First-principles data

Crystal & Space group & Case & Method & Remark & Result & experiment \\
\hline
rock-salt HfC & Fm-3m & -1% biaxial strain in the (001) plane & RPBE & without LO-TO splitting & highest phonon wavenumber at q = 0 (without LO–TO splitting) 452 1/cm & - \\
CuNi2O4 & Fd-3m, #227 & - & MACE-MPA-0 (machine-learned potential) & - & atomic volume 10.1 Å3/atom & - \\
Ga4AsSb3 & R3m & - & PBEsol & doubtful & density of states within about 0.2 eV of the Fermi energy 0.032 states/eV per atom & - \\
cadmium iodide & - & atomically thin sheet, isotropic in-plane strain of +1.6% & PBEsol & - & CBM depth below vacuum 3.90 eV & - \\
GaS6Ti2Tl & Pmm2, #25 & -1.5% axial strain in the [100] direction & r²SCAN+rVV10 & - & calculated smallest direct gap 0.933 eV & - \\
EuPt2S2Se & P41212, #92 & - & PBE+U & - & net spin moment 1.17 μB/atom & - \\
CuAu-ordered InGaSb2 & P-4m2 & - & PBEsol & without LO-TO splitting & highest phonon wavenumber at q = 0 (without LO–TO splitting) 200 1/cm & - \\
MgO3Zn2 & Imm2, #44 & -1.2% axial strain in the [001] direction & PBEsol & - & calculated energy band gap 1.42 eV & MgO3Zn2 (alloy, P63mc): band gap 3.99 eV (film, optical transmission) \\
PtCuSn2 & P-3m1 & +1% biaxial strain in the (0001) plane & PET-OMat-S (machine-learned potential) & - & elastic strain energy 1.753 meV per atom; mean in-plane stress (negative in compression) 1.411 GPa & - \\
CuAl2 & I4/mmm & +1.2% biaxial strain in the (001) plane & r2SCAN & - & unit-cell edge length a 2.777 angstrom; cell length c 11.18 angstrom; ρ 4.527 g cm⁻³; mean nearest-neighbor separation 2.612 angstrom; d_min(Al–first shell) 2.612 angstrom; distance from Al to its farthest first-shell neighbor 2.908 angstrom & unstrained CuAl2 (θ', tetragonal, I4/mmm): a = 4.04, c = 5.8 Å (precipitate in Al-Li alloys); unstrained CuAl2 (C16, I4/mcm): density 4.357 g/cm³ \\
ordered Sn0.25Si0.75O2 & Cmmm, #65 & +2% (001) biaxial strain, out-of-plane dimension fixed & PBE & - & direction-averaged hole mass mh (harmonic mean) 1.477 m0; mean in-plane stress (negative in compression) 8.293 GPa & - \\
MoO5W & I4mm, #107 & - & PBEsol & - & heat of formation -1.92 eV atom⁻¹ & - \\
ordered Hf0.5Zr0.5N & P-6m2, #187 & biaxially strained by +1.5% in the (0001) plane & PET-MAD-S 1.6 (machine-learned potential) & - & elastic strain energy 8.422 meV per atom; mean in-plane stress (negative in compression) 7.373 GPa & - \\
TlSe-type In0.5Ga0.5Se & - & biaxially strained by +1.5% in the (110) plane & HSE06 & - & calculated energy band gap 0.34 eV & - \\
rock-salt indium nitride & - & with the lattice vectors of ScN & PBEsol & - & Poisson's ratio (Voigt–Reuss–Hill average) 0.292; polycrystalline P-wave velocity 7.215 km/s; polycrystalline transverse sound velocity 3.908 km/s; Debye temperature from elastic wave velocities 581.6 K & unstrained InN (P63mc): Debye temperature 660 K (298 K) \\
ordered Hf0.6Zr0.4Se2 & P-3m1, #164 & biaxially strained by +1% in the (0001) plane & MACE-MPA-0+D3(BJ) (machine-learned potential) & - & wavenumber of the lowest-lying optical phonon at the Brillouin zone centre (negative if imaginary) 12.20 1/cm & - \\
ScAl3N4 & P-43m & - & PBEsol & without LO-TO splitting & highest phonon wavenumber at q = 0 (without LO–TO splitting) 708 1/cm & - \\
rock-salt CsF & Fm-3m & - & LDA & - & GH 12.03 GPa; VRH-averaged elastic modulus E 32.27 GPa; single-crystal elastic constant C11 66.98 GPa; single-crystal elastic constant C12 17.34 GPa; single-crystal elastic constant C44 7.06 GPa & shear modulus 9.61 GPa (NaCl structure, polycrystal, 298 K, Voigt-Reuss-Hill average of single-crystal constants, from single-crystal elastic constants), Young's modulus 25.41 GPa (NaCl structure, polycrystal, 298 K, Voigt-Reuss-Hill average of single-crystal constants, from single-crystal elastic constants), C11 44.06 GPa (NaCl structure, single crystal, 298 K, adiabatic, ultrasonic), C12 13.8 GPa (NaCl structure, single crystal, 298 K, adiabatic, ultrasonic), C44 7.03 GPa (NaCl structure, single crystal, 298 K, adiabatic, ultrasonic) \\
GaGe2SbTe5 & P3m1, #156 & biaxially strained by -1% in the (0001) plane & rev-vdW-DF2 & - & density of states within about 0.2 eV of the Fermi energy 0.320 states/eV per atom; elastic strain energy 1.480 meV per atom; mean in-plane stress (negative in compression) -0.695 GPa & - \\
Al3NbPt2 & Pmc21, #26 & - & PET-OMat-S (machine-learned potential) & - & atomic volume 15.7 Å3/atom & - \\
BrCsI2Pb perovskite & P4/mmm, #123 & - & WC & doubtful: it includes the strain energy of another functional's geometry & heat of formation -1.23 eV atom⁻¹ & - \\
Ba2O6SnTi & P4/mmm, #123 & biaxially strained by +1% in the (110) plane & PBE & doubtful & direction-averaged hole mass mh (harmonic mean) 1.317 m0 & - \\
h-BN & P63/mmc & +2.4% biaxial strain in the (0001) plane, other dimensions held & LDA & - & electron effective mass 0.50 m0 & - \\
hexagonal Ge2Bi2Te5 & P-3m1 & - & rVV10 & - & calculated smallest direct gap 0.514 eV & - \\
AuKLi2O2 & I4mm, #107 & +1.5% axial strain in the [110] direction & SevenNet-0 (machine-learned potential) & - & atomic volume 15.3 Å3/atom & - \\
AgCo2Cu3 & Pm, #6 & - & PBEsol & - & density of states within about 0.2 eV of the Fermi energy 0.814 states/eV per atom; spin polarization near EF -58.68 %; largest local spin magnetic moment μ_spin 1.606 Bohr magnetons & - \\
BiSbTe3 & R3m, #160 & -4.5% axial strain in the [11-20] direction & PBE0 & doubtful: the step to a band edge, which was taken from another method's bands, may not hold here & calculated smallest direct gap 0.494 eV & - \\
IrRu3 & P-3m1, #164 & biaxially strained by -1% in the (11-20) plane & PBEsol & - & atomic volume 13.3 Å3/atom & - \\
Bi2Ni2S3Se3 & R3, #146 & - & optB88-vdW & - & atomic volume 23.2 Å3/atom & - \\
AgAlIrPt & P4mm, #99 & - & SevenNet-l3i5 (machine-learned potential) & - & atomic volume 15.5 Å3/atom & - \\
C14 HfFe2 & P63/mmc & - & r2SCAN & - & net spin moment 1.20 μB/atom & HfFe2 (Fd-3m): saturation moment per atom 1.12 μB (4.2 K, saturation magnetization) \\
GaP & R-3m & - & PBEsol & without LO-TO splitting & highest phonon wavenumber at q = 0 (without LO–TO splitting) 459 1/cm & GaP (zinc blende, F-43m): highest zone-centre phonon 367 cm⁻¹ (Raman spectroscopy) \\